Calculated properties

| crystal | symmetry | case | experimental value | functional | remark | result |
|---|---|---|---|---|---|---|
| Tl3BaSr8Nb12O39N | Pm | no spin | - | r2SCANh | - | atomic volume 14.4 A^3/atom |
| YNiTl(001) surface | Pmma, orthorhombic | non-spin-polarized | - | r²SCAN | - | surface energy σ 0.95 J/m² |
| AlTaN2 | P63/mmc | - | - | DD-RSH-CAM with spin-orbit coupling | - | calculated band gap 1.59 eV |
| LiAu₁₄Zn₁₀In₃ | P6₃/mmc, hexagonal | - | - | r²SCAN | - | density 13.11 g cm⁻³; energy relative to the most stable decomposition products 9 meV per atom; N(E_F) 0.24 per eV per atom |
| TiNbMoN₃ | R3c, rhombohedral | - | - | r²SCAN | - | density 7.59 g cm⁻³; energy relative to the most stable decomposition products 149 meV per atom; crystal binding energy relative to isolated atoms 6.32 eV atom⁻¹; N(E_F) 0.27 per eV per atom |
| Cd₅Te₄Se | P3m1, trigonal | - | Cd5Te4Se (alloy, F-43m): band gap 1.43 eV (photoluminescence) | HSE06 | - | calculated E_g (direct) 1.17 eV |
| Os₃Ir₇Al₁₁ | Cmmm, orthorhombic | - | - | r²SCAN | - | formation enthalpy -0.91 eV atom⁻¹ |
| TmTi₃₁C₃₂ | C2/m, monoclinic | compare: mixture | - | RPBE | 4f levels left out | GGA-RPBE energy gap 0.00 eV |